Simulation summary

crystal & symmetry & system & experiment & method & remark & result \\
\hline
YLuN2 & P-3m1 & at 8 GPa & - & MS1 & - & computed minimum vertical band gap 0.760 eV \\
In$_{6}$GaAs$_{7}$ & R3, #146 & - & - & GW (G0W0@r2SCAN) & - & computed minimum vertical band gap 0.378 eV \\
In$_{3}$Al$_{2}$Sb$_{3}$As$_{2}$ & Cm, #8 & - & - & GGA-PBEsol & doubtful: the gap is so narrow that the bands may be crossed or inverted & computed minimum vertical band gap 0.073 eV \\
B-Ta$_{2}$O$_{5}$ & - & - & Ta2O5 (Amm2): band gap 4.0 eV (powder, diffuse reflectance) & r2SCAN0 & - & computed minimum vertical band gap 5.925 eV \\
Mg$_{4}$ZnCdO$_{6}$ & C2, #5 & -1% uniaxial strain along [010] & - & HSE & - & computed minimum vertical band gap 3.975 eV; m$_{h}$* (harmonic average over directions) 0.886 m₀; strain energy per atom 0.878 meV per atom; σ (uniaxial, tension positive) -2.647 GPa \\
Pb$_{2}$ZrO$_{2}$Se$_{2}$ & I4/mmm, #139 & - & - & HSE & - & computed minimum vertical band gap 2.169 eV; m$_{h}$* (harmonic average over directions) 0.257 m₀ \\
Mg$_{2}$BeZn$_{2}$Te$_{5}$ & I-4m2, #119 & -2.4% uniaxial strain along [110] & - & optB86b-vdW & - & computed minimum vertical band gap 1.753 eV \\
InAl$_{4}$As$_{4}$Sb & I-4m2, #119 & - & - & DSH & - & computed minimum vertical band gap 1.735 eV; median optical excitation energy 4.873 eV \\
Ga2TeSe & Ima2 & +3% biaxial strain in the (001) plane & GaTe0.5Se0.5 (alloy, monoclinic, C2/m): band gap 1.8 eV (nanostructure, photoluminescence) & GGA-PBEsol & doubtful: the gap is so narrow that the bands may be crossed or inverted & computed minimum vertical band gap 0.106 eV \\
W$_{2}$MoSe$_{6}$ & P-6m2, #187 & -0.75% biaxial strain in the (0001) plane & - & sX-LDA & - & computed minimum vertical band gap 1.663 eV \\
TaNbI$_{6}$Br$_{2}$ & C2, #5 & +1.5% uniaxial strain along [010], other dimensions held & - & MN12-SX & - & computed minimum vertical band gap 1.237 eV \\
C$_{10}$H$_{8}$N$_{2}$O$_{2}$Te & P-1, #2 & - & - & PBEsol+D3(BJ) & - & computed minimum vertical band gap 1.660 eV \\